Within OFR2, InGa2NAs2 (Imm2) (remark: doubtful: it includes the strain energy of another functional's geometry) is found to have a formation enthalpy of -0.19 eV per atom.

Within GGA-PBEsol, strontium hexafluorotitanate (SrTiF6) (R-3m) (remark: without LO-TO splitting) is found to have a maximum zone-center phonon frequency (no LO-TO splitting) of 619 cm^-1.

Within HSEsol, Nb8V2Mo (100) (C2/m) (22.6 Å film) is found to have an electron work function of 4.13 eV.

The (010) surface of Ba2ThCu2Se5 (C2/m) (8.4 Å film) was studied in HSEsol, where its EA equals 2.82 eV.

Hf substituting for Ti in Ti2WNi (Fm-3m) (1 in 16) was studied in GGA-PBEsol, where its mean density of states in a window of roughly ±0.4 eV centred on E_F equals 0.684 states/eV per atom.

Ag2BrCl3 (Pm) was studied in HSE06+D3(BJ), where its theoretical band gap equals 0.00 eV.

Within r²SCAN, ZrScPd16 (C2/m) is found to have a mean bond length at the Sc site for 12-fold coordination of 2.786 Å and a mean bond length at the Zr site for 12-fold coordination of 2.787 Å.

When undoped Si3N4 (cubic spinel, Fd-3m) is measured, the band gap is 4.8 eV (powder, soft X-ray absorption and emission spectroscopy). Niobium incorporated on the silicon sublattice (Nb_Si) (6-fold site) in γ-silicon nitride (16.7% Nb) was studied in DFT-LDA, where its theoretical max. energy gap near E_F equals 0.874 eV and its theoretical highest occupied to lowest unoccupied eigenvalue gap equals 0.000 eV.